Calculated properties

| Formula | Space group | Theory | Result | experimental value |
|---|---|---|---|---|
| NbSn₂ | I4/mcm, No. 140 | DFT-PBEsol | energy of formation -0.17 eV per atom | - |
| In₄BP₂As₃ | R3m, No. 160 | PET-OMat-S (machine-learned potential) | energy of formation 0.01 eV per atom | - |
| Sn₃Te₂I₂ | C2/m, No. 12 | rVV10 | lowest optical phonon at the zone centre (negative if imaginary) 33.34 cm⁻¹ | - |
| AgAuTlBiCl₆ | R3, No. 146 | DFT (LDA) | mean electron mass 0.70 electron masses | - |
| cubic Laves phase LaNi₂ | - | TM | density of states within about 0.2 eV of the Fermi level 0.586 states/eV per atom | - |
| Al₅P₂As₂N | R3m, No. 160 | DFT-PBEsol | computed band gap 0.00 eV | - |
| Zr₂NbTe₂ | I4/mmm, No. 139 | vdW-DF2 | density of states within about 0.2 eV of the Fermi level 0.635 states/eV per atom | - |
| hexagonal MnCoGe | P6₃/mmc, No. 194 | DFT (LDA) | density of states within about 0.2 eV of the Fermi level 0.825 states/eV per atom; spin polarisation near the Fermi level -17.33 %; largest spin moment on one atom 2.153 μB | ordered moment = 2.4 μB (hexagonal Ni2In-type, for Mn, NMR) |